Computed values

1. AgIn$_{5}$Te$_{8}$ (P$\bar{4}$2m, #111): r2SCAN+rVV10 formation energy -0.40 eV per atom; vs experiment: formation enthalpy -507.1 kJ/mol (powder, 298 K, solid-state EMF at 420-489 K)
2. TiV11Ga3Si (Cm): PBEsol shear modulus 48 GPa, Young's modulus 133 GPa
3. BiO$_{2}$ (bismuth dioxide) (F$\bar{4}$3m, #216): r2SCAN shear modulus 56 GPa, Young's modulus 143 GPa
4. KCu$_{2}$VTe$_{4}$ (Ama2, #40): HSE06 computed least direct gap 1.11 eV